Calculated properties

Q: What does PBE+D3(BJ) give for SbNbP2Cl2 (P-6m2, no. 187)?
A: The N(E) within ~0.2 eV of EF is 0.501 states/eV per atom.

Task: estimate the PBEsol result for Ga2S2Te (I41md) (+1.2% biaxial strain in the (001) plane).
Answer: lattice parameter along the a axis 7.141 Å, c 10.03 Å, density 4.303 g/cm^3, mean nearest-neighbour distance 2.347 Å, minimum distance from Ga to its nearest neighbors 2.291 Å and d_max from Ga to its first coordination shell 2.569 Å

Q: What does PET-OMat-S (machine-learned potential) give for CsCl-type GaCo?
A: The speed of sound (longitudinal, polycrystalline) is 5.283 km s⁻¹, the aggregate shear-wave velocity VS is 2.559 km s⁻¹ and the Debye temperature from elastic constants is 374.3 K.

Task: estimate the PBE result for Pb2SbBr (P3m1) (-0.75% biaxial strain in the (0001) plane).
Answer: calculated band gap Eg 0.4 eV

Task: estimate the PET-OMat-S (machine-learned potential) result for ZnMnSe2 (C2/m, no. 12) ((001)-plane biaxial strain: -2%).
Answer: average volume per atom 19 Å³ per atom

Q: What does PBE give for Ge2AlTaO6 (P4/mmm, no. 123) (remark: doubtful)?
A: The directional harmonic mean hole mass ⟨1/mh*⟩⁻¹ is 1.792 m_0.

Q: What does PBEsol give for Be2Li2AsSb (P-6m2, no. 187)?
A: The compression modulus is 45 GPa.

Q: What does PBE give for Nb7Mn6C8 (P6/m)?
A: The lattice parameter along the a axis is 9.608 Å and the c is 3.014 Å.

Task: estimate the LDA result for CuCa2O2Cl2 (I4/mmm, no. 139) ((001)-plane biaxial strain: +1%) (remark: doubtful).
Answer: mean in-plane normal stress in the tension-positive convention 2.324 GPa

Q: What does LDA give for orthorhombic MgGeN2 (Pna21, no. 33) ((001)-plane biaxial strain: -2%)?
A: The calculated minimum direct energy gap is 3.144 eV.
When MgGeN2 (Pna21) is measured, the band gap is 4.28 eV (film, optical transmittance).

Q: What does r²SCAN give for PbAg2O2 (C2/c, no. 15)?
A: The lattice parameter along the a axis is 8.671 Å, the lattice parameter b is 8.897 Å, the c is 6.089 Å, the density is 8.547 g/cm^3, the mean nearest-neighbour distance is 2.124 Å and the conventional unit-cell parameter β is 131.2 degrees.
When it is measured, b = 8.704 Å (crystal structure refinement, on the paper's own axes).

Q: What does PBE+D3(BJ) give for HgSiO3 (C2/m, no. 12) (remark: doubtful)?
A: The directional harmonic mean hole mass ⟨1/mh*⟩⁻¹ is 2.134 m_0.

Task: estimate the PBEsol result for InGa5As6 (P3m1) (-1% uniaxial strain along [0001]).
Answer: average volume per atom 23 Å³ per atom

Q: What does PET-OMat-S (machine-learned potential) give for NiTa3Si4 (Pm, no. 6)?
A: The lowest Γ-point phonon frequency excluding acoustic modes (imaginary reported as negative) is 95.68 cm-1.

Task: estimate the WC result for BiScO3 (R3c) (remark: doubtful: it includes the strain energy of another functional's geometry).
Answer: formation energy per atom -2.4 eV per atom

Task: estimate the PBEsol result for HfSnSi2O8 (Immm).
Answer: directional harmonic mean hole mass ⟨1/mh*⟩⁻¹ 1.543 m_0

Task: estimate the PET-OMat-S (machine-learned potential) result for Co2PdPbO4 (P2/m, no. 10) (-1.5% strain applied along the [010] axis).
Answer: average volume per atom 12 Å³ per atom

Q: What does PBEsol give for hcp La (remark: without LO-TO splitting)?
A: The maximum zone-center phonon frequency (no LO-TO splitting) is 80 cm-1.

Task: estimate the r²SCAN result for cubic double perovskite TaPb2ScO6.
Answer: average volume per atom 13 Å³ per atom

Task: estimate the MACE-MPA-0 (machine-learned potential) result for Hf2YRbO6 (P4/mmm, no. 123).
Answer: lowest Γ-point phonon frequency excluding acoustic modes (imaginary reported as negative) -156.4 cm-1

Q: What does PBE+D3(BJ) give for 2H-WSSe ((0001)-plane biaxial strain: -2%)?
A: The lowest Γ-point phonon frequency excluding acoustic modes (imaginary reported as negative) is 29.35 cm-1, the average electronic part of the relative permittivity is 12.45 and the zero-frequency electronic refractive index (directional average) is 3.529.

Task: estimate the PET-OMat-S (machine-learned potential) result for Pb3ZnSSe3 (R3m).
Answer: average volume per atom 33 Å³ per atom

Q: What does PBE+D3(BJ) give for AgCd2CCl (Imma) (Cm order) (remark: doubtful: it includes the strain energy of another functional's geometry)?
A: The formation energy per atom is 0.2 eV per atom.

Task: estimate the PBE result for PbCo4Fe2Si (R-3m, no. 166) ((0001)-plane biaxial strain: -1%).
Answer: average volume per atom 13 Å³ per atom

Q: What does PBE give for gamma-TeO2 ((001)-plane biaxial strain: +1.5%)?
A: The lattice parameter along the a axis is 4.543 Å, the lattice parameter b is 5.188 Å, the c is 8.759 Å, the density is 5.135 g/cm^3, the mean nearest-neighbour distance is 1.898 Å and the minimum distance from O to its nearest neighbors is 1.881 Å.
In experiments on TeO2 (P212121), a = 4.343 Å (single crystal, 296 K, single-crystal X-ray diffraction, on the paper's own axes). In experiments on unstrained TeO2 (tetragonal 422, P41212), the density is 5990 kg/m³.

Q: What does SevenNet-0 (machine-learned potential) give for Cr2SbTe (P-6m2)?
A: The average volume per atom is 22 Å³ per atom.

Task: estimate the LDA result for chalcopyrite GaAgS2 ((001)-plane biaxial strain: +1%).
Answer: strain along the (001) plane normal -1.500 %

Task: estimate the PBEsol result for Sn3Ge (C2/m, no. 12) (-0.75% strain applied along the [100] axis).
Answer: average volume per atom 25 Å³ per atom

Q: What does SevenNet-0 (machine-learned potential) give for GeSi2N4 (Imma, no. 74) ((001)-plane biaxial strain: +0.8%) (remark: without LO-TO splitting)?
A: The maximum zone-center phonon frequency (no LO-TO splitting) is 882 cm-1.

Q: What does LDA give for Zr3TiO6Se2 (Pm)?
A: The directional harmonic mean hole mass ⟨1/mh*⟩⁻¹ is 0.533 m_0.

Task: estimate the PBE result for PbSi4C5 (R3m) (+1% uniaxial strain along [0001]).
Answer: ΔE vs. the undeformed cell 1.508 meV atom⁻¹ and longitudinal stress in uniaxial tension (+) or compression (−) 4.112 GPa

Task: estimate the PBEsol0 result for Li3SbTe4 (P-43m, no. 215).
Answer: calculated minimum direct energy gap 2.172 eV